| Formula | Space group | Case | Method | Remark | Result | experiment |
|---|---|---|---|---|---|---|
| FePtB | Cmcm | no spin | DFT (r2SCAN) | - | formation energy -0.06 eV per atom | - |
| Rh2SnAs(102) surface | No. 4 | - | r2SCAN+rVV10 | - | surface energy 0.93 J/m² | - |
| ScAlW3O12 | No. 198 | - | DFT (r2SCAN) | - | shear modulus 26 GPa; Young's modulus 67 GPa | - |
| Th7Sb6F10 | P-6 | - | DFT (r2SCAN) | - | net magnetic moment 0.00 μB per atom | - |
| Sc6As5S | No. 12 | - | RPBE | - | adsorption energy of H by RPBE 0.91 eV; adsorption energy of OH by RPBE -0.56 eV; adsorption energy of H less that of OH by RPBE 1.47 eV | - |
| AgAlCr4Te8 | No. 216 | - | DFT (PBEsol) | - | net magnetic moment 0.00 μB per atom | - |
| Y3Pd20Ge6 | No. 225 | - | DFT (r2SCAN) | - | shear modulus 37 GPa; Young's modulus 102 GPa | - |
| Mn3Al2Ge3O12 | No. 230 | - | r2SCAN+U | the magnetic order is undecided | largest atomic moment 4.38 μB; magnetisation 0.00 T; lead of parallel spins over the best other order -3 meV per magnetic atom | - |
| Ba2Sb | No. 139 | - | r2SCAN+rVV10 | - | formation energy -1.10 eV per atom | - |
| ordered Hg0.0625Zn0.9375 | No. 187 | - | r2SCAN+rVV10 | - | density 8.26 g/cm³; energy above competing phases 33 meV/atom; cohesive energy 1.59 eV/atom; states at Fermi level 0.20 per eV per atom | - |
| RbLaZrO4 | No. 113 | - | DFT (r2SCAN) | - | theoretical band gap 4.03 eV | - |
| CuHg2Cd8MoTe8Se4(110) surface | No. 8 | - | r2SCAN+rVV10 | - | surface energy 0.35 J/m² | - |
| orthorhombic yttrium molybdate | No. 60 | - | hybrid DFT (HSE06) | - | theoretical band gap 5.48 eV | Y2Mo3O12 (phase not stated): optical gap = 4.1 eV (undoped, sol-gel sample, absorbs water, optical absorption) |
| ordered Hg1.5Cd0.5InO5B(001) surface | No. 55 | - | DFT (r2SCAN) | - | ionization potential 6.12 eV | - |
| HfNBr (hafnium nitride bromide) | No. 59 | - | DFT (r2SCAN) | - | shear modulus 25 GPa; Young's modulus 59 GPa | - |
| CaAcSi2 | Amm2 | - | DFT (r2SCAN) | - | volume 26.4 Å³ per atom | - |
| LuScAs2 | No. 166 | - | DFT (r2SCAN) | - | net magnetic moment 0.00 μB per atom | - |
| Ba2PtO3 | Immm | - | hybrid DFT (HSE06) | - | formation energy -2.04 eV per atom | - |
| Mg14InPb | No. 123 | - | DFT (r2SCAN) | - | density 3.02 g/cm³; energy above competing phases 22 meV/atom; cohesive energy 1.86 eV/atom; states at Fermi level 0.35 per eV per atom | - |
| Rh6Sn5B2 | No. 189 | - | DFT (r2SCAN) | - | volume 16.2 Å³ per atom | volume = 15.92 Å³/atom (diffraction) |
| Co2Ir3 | P63/mmc | - | DFT (r2SCAN) | - | density 17.62 g/cm³; energy above competing phases 14 meV/atom; cohesive energy 6.15 eV/atom; states at Fermi level 0.65 per eV per atom | - |
| K2CuVSe4(013) surface | No. 70 | - | DFT (r2SCAN) | - | surface energy 0.19 J/m² | - |
| perovskite SrIrO3 | Pnma | (210) surface | DFT (r2SCAN) | - | surface energy 1.19 J/m² | - |
| Li3AlP2 | No. 64 | - | r2SCAN+rVV10 | - | net magnetic moment 0.00 μB per atom | - |